Computed values

At the HSE06+D3 level, a two-dimensional structure of PtSe$_{8}$SnTi$_{2}$ [C2/m, No. 12] (1L) shows an electron affinity χ of 5.11 eV.
At the optPBE-vdW level, the (100) facet of La$_{2}$MgO$_{6}$Si [I4/m, No. 87] (film thickness 10.7 Å) shows an electron affinity χ of 2.55 eV.
Experimentally, KBr (Fm-3m) has an electron affinity of 0.9 eV (published photoelectric threshold minus luminescence-excitation gap). According to PBEsol+D3(BJ), the (001) facet of rock-salt potassium bromide (film thickness 13.1 Å) has an electron affinity χ of 0.90 eV.
According to PBEsol, the (010) surface of AgCdGaTe3 [Cm] (8.9 Å film) has an electron affinity χ of 3.77 eV.
At the r2SCAN+D3(BJ) level, the (11-20) surface of KIrS2 [R-3m] (9.3 Å film) shows an electron affinity χ of 3.12 eV.
According to PBEsol, the (001) facet of indium diiodide (InI$_{2}$) [Pnna, No. 52] (film thickness 16.6 Å) has an electron affinity χ of 4.37 eV.
According to HSE06, the (100) facet of AsCa$_{2}$MgP [Cmc2$_{1}$, No. 36] (film thickness 8.4 Å) has an electron affinity χ of 2.85 eV.
At the SCAN level, the (110) facet of germanium ditelluride (GeTe$_{2}$) [I$\bar{4}$2d, No. 122] (film thickness 12.4 Å) shows an electron affinity χ of 4.88 eV.
When CsK2Sb (Fm-3m) is measured, the electron affinity is 1.1 eV. At the HSEsol level, the (110) surface of CsK2Sb [Fm-3m] (12.1 Å film) shows an electron affinity χ of 1.86 eV.
At the PBEsol+D3 level, the (11$\bar{2}$0) facet of AgF$_{2}$Rb [R$\bar{3}$m, No. 166] (film thickness 12.3 Å) shows an electron affinity χ of 2.34 eV.
At the r2SCAN level, the (11$\bar{2}$0) facet of BaSn$_{2}$Te$_{3}$ [P$\bar{3}$m1, No. 164] (film thickness 9.2 Å) shows an electron affinity χ of 2.79 eV.
At the r2SCAN level, the (010) facet of thallium fluoride (TlF) [Pmmn, No. 59] (film thickness 8.9 Å) shows an electron affinity χ of 2.43 eV.
According to r2SCAN, the (11$\bar{2}$0) facet of BeCd$_{4}$SSe$_{4}$ [R3m, No. 160] (film thickness 8.2 Å) has an electron affinity χ of 4.05 eV.
According to r2SCAN, the (110) facet of cobalt phosphosulfide (CoPS) [P2$_{1}$/c, No. 14] (film thickness 11.3 Å) has an electron affinity χ of 4.91 eV.
According to HSE06, the (11$\bar{2}$0) facet of F$_{6}$RuTl [R$\bar{3}$m, No. 166] (film thickness 3.8 Å) has an electron affinity χ of 6.17 eV.
According to r2SCAN+D3(BJ), a two-dimensional structure of GeI$_{2}$La$_{2}$ [P$\bar{3}$m1, No. 164] (1L) has an electron affinity χ of 4.41 eV.
According to optB86b-vdW, the (100) facet of Al$_{2}$As$_{3}$Ga [Pmn2$_{1}$, No. 31] (film thickness 4.0 Å) has an electron affinity χ of 3.79 eV.
At the PBEsol level, the (010) facet of Ag$_{2}$CdGeSe$_{3}$Te [Cm, No. 8] (film thickness 8.4 Å) shows an electron affinity χ of 4.52 eV.
According to HSE06, the (11-20) surface of GaAl2BP4 [P3m1] (9.2 Å film) has an electron affinity χ of 3.72 eV.
At the r2SCAN level, the (010) facet of Pt$_{2}$Se$_{3}$TaTe$_{3}$ [Cm, No. 8] (film thickness 7.7 Å) shows an electron affinity χ of 4.99 eV.
According to N12-SX, the (100) facet of AsBaFMg [P4/nmm, No. 129] (film thickness 10.9 Å) has an electron affinity χ of 1.98 eV.
At the r2SCAN level, the (11$\bar{2}$0) facet of wurtzite aluminum phosphide (film thickness 11.6 Å) shows an electron affinity χ of 3.79 eV.
At the r2SCAN+D3(BJ) level, Cl$_{I}$ in a sheet of I$_{2}$S$_{2}$Zr (1-in-12 replacement) shows an electron affinity χ of 4.58 eV.
At the HISS level, the (110) facet of GeSe$_{4}$Sn$_{3}$ [P2/c, No. 13] (film thickness 10.5 Å) shows an electron affinity χ of 3.50 eV.